Calculations on P substituting for S in Be₂S₄Si (I4̄) with the study of a defect (r²SCAN, against HSE06's band edges) yield a defect formation energy at mid-gap under the most favorable growth conditions of 1.35 eV.
Calculations on an impurity atom of silicon in the Al₁₂Ga₂₄N₃₆ lattice with VASP (PBE+U) yield a transition level referenced to the VBM of 1.844 eV, a DLTS signal peak temperature T_p of 1840 K and a radiative electron capture coefficient of 0.168 10⁻¹³ cm³/s.
Calculations on MgCu4Sn-type MgNdNi₄ with r2SCAN yield a D_calc of 7.74 g/cm3, a decomposition energy ΔE_d (compound minus competing phases) of -33 meV/atom and a density of states at the Fermi level of 0.56 per eV per atom.
Calculations on LaPtP (I41md) with r2SCAN yield a D_calc of 9.52 g/cm3, a decomposition energy ΔE_d (compound minus competing phases) of 5 meV/atom, a cohesive energy per atom of 5.88 eV/atom and a density of states at the Fermi level of 0.42 per eV per atom.
With r2SCAN, we obtain for Bi₂KO₆Sr (Pmc2₁) a calculated band gap of 0.0 eV.
Calculations on the (011̄8) face of CaLu₃N₂O₂ (R3̄m) with PBE yield an E_surf of 1.0 J/m².
With r²SCAN+D4, we obtain for Bi₂ILaO₄ (P4/mmm) a D_calc of 8.00 g/cm3 and a decomposition energy ΔE_d (compound minus competing phases) of -70 meV/atom.
Calculations on As₄PaU (Pmma) with r2SCAN yield a D_calc of 9.66 g/cm3, a decomposition energy ΔE_d (compound minus competing phases) of -5 meV/atom, a cohesive energy per atom of 4.87 eV/atom and a density of states at the Fermi level of 0.42 per eV per atom.
With r2SCAN, we obtain for Ga₅Lu₂O₁₂Sc (I4₁/acd) a volume of 11 Å^3/atom.
With r²SCAN+rVV10, we obtain for BaCsPtRa (P3m1) a D_calc of 5.03 g/cm3, a cohesive energy per atom of 3.14 eV/atom and a density of states at the Fermi level of 0.687 per eV per atom.
With r²SCAN+rVV10, we obtain for the (110) face of antiperovskite BiNSr₃ an E_surf of 0.9 J/m².
Calculations on Re₄₇Zr (P6̄2m) with r2SCAN yield an enthalpy of formation of 0.0 eV/atom.
With r2SCAN, we obtain for CaNb3O3 (Pm-3m) an enthalpy of formation of -1.8 eV/atom.
With VASP (PBEsol with hybrid band edges), we obtain for ZnTe (dopant: P, doping density: 10^16.9/cm³, growth: 650 °C at anion share 1) a log10 hole carrier concentration (cm-3) of 16.95, an acceptor level above the valence band maximum of 0.0447 eV, a log₁₀(compensating charge density/cm⁻³) of 12.92 and a supersaturation (μ − μ_sat) of -0.197 eV.
Calculations on Ga2SbAs (I-42d) with r²SCAN+rVV10 yield a total magnetic moment per atom of 0.0 μB/atom.
With our DFT code (PBEsol), we obtain for SiC: 4H-SiC with 3 N added and 1 C removed, structure 02124e an energy difference ΔE with respect to the starting configuration of -0.87 eV.
Calculations on Cu₂LaSi₂ (I4/mmm) with r2SCAN yield an enthalpy of formation of -0.6 eV/atom.
With r2SCAN, we obtain for Si: the Si(001) surface with 1 Ge and 3 O added, and 1 Si removed, structure a45f6e an energy difference ΔE with respect to the starting configuration of -1.06 eV.
With r²SCAN+D4, we obtain for the (0001) face of CuFN (P3̄m1) an E_vac − E_VBM of 7.3 eV.
With rev-vdW-DF2, we obtain for MgWO4 (F-43m) a volume of 27 Å^3/atom. Measurements on MgWO4 (P2/c) find a volume of 10.98 Å³/atom (diffraction).
Calculations on SbO(AsO4) (C2/c) with r²SCAN+rVV10 yield a m_e* of 0.44 m_0.
Calculations on CAN-type AlAsO4 at 395 K and 8 bar (SF6 alone) with VASP (PBE-D3) yield a diffusion barrier of 1.22 RT.
With r²SCAN+rVV10, we obtain for TiTaSe4 (Cm) a D_calc of 6.72 g/cm3, a decomposition energy ΔE_d (compound minus competing phases) of 76 meV/atom, a cohesive energy per atom of 5.06 eV/atom and a density of states at the Fermi level of 0.17 per eV per atom.
Calculations on Cs₂H₆Pt (Fm3̄m) with r2SCAN yield a volume of 20 Å^3/atom.